At the GGA-PBEsol level, La2Rh4CoBi3 (space group P-4m2) shows an elastic constant C33 of 166.7 GPa, an elastic constant C44 of 30.27 GPa, a largest spin moment on one atom of 1.846 μB, a Poisson's ratio (Hill average) of 0.391, a longitudinal speed of sound in a polycrystal of 3.827 km/s and a transverse speed of sound in a polycrystal of 1.619 km/s.

According to r²SCAN, FeCoPd4Ni10 (space group C2/m) (under uniaxial strain of +0.5% in the [010] direction) has a volume of 12.0 Å³/atom.

According to GW (G0W0@PBEsol), C8H10N2 (space group P21/c) has a theoretical band gap of 9.46 eV.

According to GGA-PBEsol, CdGd3O (space group R-3m) (under uniaxial strain of -1% in the [0001] direction) has a lattice constant a of 6.755 Å, a lattice constant c of 8.216 Å, a density of 9.209 g/cm³, a mean distance to the nearest neighbour of 2.579 Å, a shortest distance from Cd to its first shell of neighbours of 3.362 Å and a longest distance from Cd to its first shell of neighbours of 3.377 Å.

According to mBJ, Mg5CdS2Se4 (space group P1) has an electron effective mass of 0.29 m_e.

At the DFT-LDA level, Ag2Sb2MnSe6 (space group C2/m) shows a magnetic moment of 0.33 μB/atom.

According to GGA-PBEsol, FrCsAu6Se4 (space group C2/m) ((010) biaxial strain, ε∥ = +2.4%, ε⊥ = 0) has a hole mass (harmonic mean over directions) of 0.464 m_e, an energy relative to the unstrained cell of 2.673 meV/atom and a mean in-plane stress, positive in tension of 0.567 GPa.

At the HSEsol+SOC level, Ga4Al3P4As3 (space group Imm2) shows a theoretical band gap of 1.69 eV.

At the r²SCAN level, CuV2O6 (space group P-1) (-2.4% biaxial strain in the (001) plane, other dimensions held) shows a magnetic moment of 0.11 μB/atom.

At the r²SCAN level, zincblende ZnPo shows a volume of 31.6 Å³/atom. Experimentally, it has a volume of 31.39 Å³/atom (diffraction).

At the PET-OMat-S (machine-learned potential) level, ZnZrO3 (space group R3c) (on the lattice of ZnTiO3) shows a shear modulus (Hill average) of 65.54 GPa, a Young's modulus (Hill average) of 181.3 GPa, an elastic constant C11 of 381.4 GPa, an elastic constant C12 of 264.0 GPa, an elastic constant C13 of 202.7 GPa and an elastic constant C33 of 282.6 GPa.

At the GGA-PBEsol level, Nb5Si3 (space group I4/mcm) (at a pressure of 12 GPa) shows a volume of 15.0 Å³/atom. Experimentally, Nb5Si3 (I4/mcm) at ambient pressure has a volume of 15.91 Å³/atom (diffraction).

According to GGA-PBEsol, Mn5Ni6Al (space group Immm) has a theoretical band gap of 0.00 eV.

According to PET-OMat-S (machine-learned potential), CrCo2 (space group Cm) (at a pressure of 4 GPa) has a volume of 10.6 Å³/atom.

At the GGA-PBEsol level, Zr3Co2Ga3 (space group P-62m) shows a density of states within about 0.2 eV of the Fermi level of 0.584 states/eV per atom.

According to HSEsol, a two-dimensional structure of ZnCl2 (biaxial strain ε∥ = -0.75%) has an electron affinity of 2.48 eV.